DFT results

We ran LDA on In4Te2SeS (space group Pm) and found that its computed smallest direct gap is 0.181 eV.
When a (11-20) slab of 3R-LaCuO<sub>2</sub> (thickness t = 7.7 Å) is calculated with HSE06, the computed smallest direct gap is 3.524 eV.
Measurements on SiO2 (P42/mnm) find an optical gap of 8.75 eV (single crystal, 290 K, optical absorption threshold). When alpha-cristobalite silicon(IV) oxide (space group P4<sub>1</sub>2<sub>1</sub>2, tetragonal) is calculated with HSE06@PBE, the computed smallest direct gap is 7.326 eV.
We ran HSE03 on a (11-20)-oriented film of cadmium monosulfide (about 8 Å thick, with selenium in place of the outermost sulfur) and found that its computed smallest direct gap is 2.603 eV.